First-principles data

* tetragonal SnCs₂ClI₅ in I4mm: r2SCANh computed electronic band gap 1.21 eV
* monoclinic SnMoTe₄ in P2/m: rev-vdW-DF2 N(E) within ~0.2 eV of E_F 0.659 states/eV per atom
* hexagonal AlTl₃ in P-6m2, 2 GPa: PW91 Fermi velocity averaged over the Fermi surface 9.040 10⁵ m/s
* tetragonal La₂MgGe₂ in P4/mbm, uniaxial strain ε = -1% along [110]: PBEsol mean atomic volume 25.0 Å^3/atom
* monoclinic HgAgAsS₃ in Cc: PBE computed electronic band gap 1.21 eV; vs expt.: band gap 1.9 eV (powder)
* trigonal Al₂NP in P3m1, ε = +2.4% along [1-100], all other strain components zero: PET-OMAD-S (machine-learned potential) (remark: without LO-TO splitting) ω_max(Γ) 628 cm-1
* hcp yttrium in P6₃/mmc, (0001) in-plane biaxial strain of +2.4%, no out-of-plane cell relaxation: r2SCAN N(E) within ~0.2 eV of E_F 1.886 states/eV per atom, Fermi velocity averaged over the Fermi surface 2.813 10⁵ m/s, energy relative to the unstrained structure 11.93 meV atom⁻¹, mean in-plane stress σ_∥ (positive = tensile) 2.347 GPa
* Mo2Ti2Si3Ge in Pm, -0.5% biaxial strain in the (001) plane: PBEsol computed electronic band gap 0.00 eV
* cuprite dicopper oxide, ε = +3% along [111], all other strain components zero: PET-OMat-S (machine-learned potential) energy relative to the unstrained structure 3.530 meV atom⁻¹, σ (uniaxial, tension positive) 2.738 GPa
* CrWMoC2 in R3m: r2SCAN N(E) within ~0.2 eV of E_F 0.591 states/eV per atom
* tetragonal vanadium(V) sulfide in I4/mmm: r2SCAN ΔH_f -0.41 eV per atom
* tetragonal Al₃Cu₂Co in P4/mmm: SCAN (remark: doubtful: it includes the strain energy of another functional's geometry) ΔH_f -0.45 eV per atom
* tetragonal NbLaSr₂O₆ in P4/mmm: SevenNet-l3i5 (machine-learned potential) mean atomic volume 16.4 Å^3/atom
* orthorhombic PdPtCoMn in Pmm2, ε = -1.5% along [100], all other strain components zero: PBE net spin moment 0.00 Bohr magnetons per atom
* trigonal ordered SnS₀.₅Se₁.₅ in P3m1, lattice parameters set to Pt₂SSe₃ values: PBE+D3(BJ) average distance from each atom to its closest neighbor 2.606 Å, avg. NN distance at the Sn site (6 neighbors) 2.613 Å
* rhombohedral ordered In₀.₈Al₀.₂As in R3m, under +4.5% shear between [0001] and [1-100]: r2SCAN energy relative to the unstrained structure 4.606 meV atom⁻¹, shear component of the stress tensor 1.186 GPa
* 2H-gallium monosulfide, (0001) in-plane biaxial strain of -2.25%, no out-of-plane cell relaxation: PBE+D3 lowest optical phonon frequency at Γ (imaginary shown as negative) 24.08 cm-1
* cubic strontium titanium oxide in Pm-3m: GW (G0W0@PBE) computed minimum direct band gap 3.750 eV; vs expt.: smallest direct gap 3.77 eV (cubic perovskite, single crystal, 300 K, spectroscopic ellipsometry)
* zinc-blende Si₀.₅Ge₀.₅, (001)-plane biaxial strain: -1%: GFN1-xTB (tight binding) computed electronic band gap 0.26 eV; vs expt.: Si0.5Ge0.5 (alloy, amorphous): optical gap 1.45 eV (film, hydrogenated a-Si,Ge:H, about 50 at.% Ge, glow discharge, Tauc plot)
* trigonal LuGdO₃ in P3m1: PBEsol mean atomic volume 13.0 Å^3/atom
* sinoite (disilicon dinitride oxide): revPBE+D3(BJ) computed minimum direct band gap 5.106 eV
* Pb2SnTiO6 in I4/m, +2% biaxial strain in the (100) plane, other dimensions held: PBE computed electronic band gap 2.02 eV
* tetragonal ZnSnO₂ in P4mm, 4 GPa: LDA computed minimum direct band gap 1.097 eV
* orthorhombic ZnCd₂STe₂ in Imm2, (001)-plane biaxial strain: -2%: LDA length of lattice vector a 4.149 Å, unit-cell parameter b 4.208 Å, length of lattice vector c 18.55 Å, density 5.921 g cm⁻³, average distance from each atom to its closest neighbor 2.546 Å, d_min(Cd–first shell) 2.516 Å
* In2GaAlN4 in Aem2: PBE density 5.915 g cm⁻³, average distance from each atom to its closest neighbor 1.981 Å, length of lattice vector a 6.772 Å, unit-cell parameter b 6.736 Å, length of lattice vector c 9.413 Å
* orthorhombic Cu₄AuPd₃ in Pmm2, uniaxial strain ε = -1% along [001]: PBEsol (remark: doubtful) σ (uniaxial, tension positive) -1.638 GPa
* WMoTe4, sheet, +1.6% biaxial strain in its plane: PET-MAD-S 1.6 (machine-learned potential) energy relative to the unstrained structure 5.902 meV atom⁻¹, average in-plane stress (tensile positive) 1.604 N/m
* NbW3S7Se in Pm, +2% biaxial strain in the (001) plane, other dimensions held: r2SCAN+rVV10 (remark: doubtful: the average over energy may be far from the value at the Fermi level itself, and can even change the other way) N(E) within ~0.4 eV of E_F 0.214 states/eV per atom
* LiInAuSn in F-43m: LDA mean atomic volume 19.4 Å^3/atom
* PtCuAl in Fmmm: MACE-MPA-0 (machine-learned potential) ΔH_f -0.30 eV per atom
* orthorhombic VTiGe₄ in F222, (001) in-plane biaxial strain of -2.4%, no out-of-plane cell relaxation: PBEsol (remark: doubtful) energy relative to the unstrained structure 17.35 meV atom⁻¹
* cubic AlPtMo₆ in Pm-3: PET-OMat-S (machine-learned potential) mean atomic volume 15.5 Å^3/atom